Calculated properties

Task: estimate the HSE06 hybrid DFT result for Ba4Lu2O11Ti2 (R-3m, no. 166).
Answer: calculated bandgap 5.48 eV

Q: What does r2SCANh give for CuF3 (R-3c, no. 167)?
A: The calculated bandgap is 3.23 eV.

Q: What does HSE06 hybrid DFT give for Bi2LaNa3 (I-42d, no. 122)?
A: The calculated bandgap is 1.54 eV.

Task: estimate the r2SCAN+D4 result for HHgI (P4/nmm, no. 129).
Answer: calculated bandgap 2.81 eV

Q: What does HSE06 hybrid DFT give for MgMoO6Se (P2_13, no. 198)?
A: The calculated bandgap is 4.98 eV.

Q: What does HSE06 hybrid DFT give for Sc(CN2)Cl (Pmma)?
A: The calculated bandgap is 3.59 eV.

Q: What does HSE06 hybrid DFT give for BiLuSe3 (R3m, no. 160)?
A: The calculated bandgap is 1.45 eV.

Task: estimate the r2SCAN meta-GGA result for BiGa2MgNi2 (P-3m1, no. 164).
Answer: calculated bandgap 0.00 eV

Task: estimate the r2SCAN+rVV10 result for KCoCl3 (C2/c).
Answer: calculated bandgap 1.80 eV

Q: What does HSE06 hybrid DFT give for As2HgLi4 (P6_3/mmc, no. 194)?
A: The calculated bandgap is 0.91 eV.

Task: estimate the HSE06 hybrid DFT result for AgI4K3 (P-42_1c, no. 114).
Answer: calculated bandgap 4.18 eV

Q: What does r2SCANh give for ordered Li3Sb0.4As0.6 (P6_3/mmc, no. 194)?
A: The calculated bandgap is 1.15 eV.

Task: estimate the HSE06 hybrid DFT result for LiRaBi (P63/mmc).
Answer: calculated bandgap 0.86 eV

Task: estimate the HSE06 hybrid DFT result for Na4TlI3Br2 (C2/m).
Answer: calculated bandgap 3.68 eV

Q: What does HSE06 hybrid DFT give for CdNa2Se2 (I-42d, no. 122)?
A: The calculated bandgap is 2.18 eV.

Q: What does r2SCAN+rVV10 give for Hf2Zr3Sn2Sb2 (Cmcm)?
A: The calculated bandgap is 0.00 eV.

Q: What does r2SCAN meta-GGA give for rock-salt ClRb?
A: The calculated bandgap is 5.55 eV.
When ClRb (Fm-3m) is measured, the band gap is 8.3 eV.

Task: estimate the r2SCAN+rVV10 result for HfSSe (P-3m1, no. 164).
Answer: calculated bandgap 1.00 eV

Task: estimate the r2SCAN meta-GGA result for O7Tc2Y2 (Fd-3m, no. 227).
Answer: calculated bandgap 1.51 eV

Q: What does HSE06 hybrid DFT give for CN2O4Pr2Si (P-1, no. 2) (remark: 4f levels left out)?
A: The calculated bandgap is 5.11 eV.

Task: estimate the r2SCAN+D4 result for Bi3O4I (P4/mmm).
Answer: calculated bandgap 1.69 eV

Task: estimate the r2SCANh result for Li2BaSrP2 (P-3m1).
Answer: calculated bandgap 1.82 eV

Task: estimate the r2SCAN+U result for AlFeO6Rh2 (P-6m2, no. 187).
Answer: calculated bandgap 0.97 eV

Q: What does HSE06 hybrid DFT give for CaMg5Te2O12 (P1)?
A: The calculated bandgap is 4.96 eV.

Q: What does HSE06 hybrid DFT give for InO4Re (I4_1/a, no. 88)?
A: The calculated bandgap is 2.59 eV.

Task: estimate the an optimally tuned hybrid with spin-orbit coupling result for paraelectric ISSb.
Answer: calculated bandgap 2.32 eV
Experimentally, it has a band gap of 1.9 eV (powder, room-temperature diffuse reflectance).

Task: estimate the GW (G₀W₀@r2SCAN) result for BBe2F3H4 (P2_1, no. 4) (start: r²SCAN).
Answer: calculated bandgap 10.73 eV

Task: estimate the r2SCAN+rVV10 result for F6SnTl2 (P-3m1, no. 164).
Answer: calculated bandgap 4.62 eV

Q: What does HSE06 hybrid DFT give for AgLuTe2 (R-3m, no. 166)?
A: The calculated bandgap is 1.47 eV.

Task: estimate the r2SCAN meta-GGA result for Co5Sc (Cmmm, no. 65).
Answer: calculated bandgap 0.00 eV

Q: What does HSE06 hybrid DFT give for murdochite (Cu6O8Pb)?
A: The calculated bandgap is 1.87 eV.

Task: estimate the DD-r2SCANH with spin-orbit coupling result for BaHf2O6Ra (Fm-3m, no. 225).
Answer: calculated bandgap 6.04 eV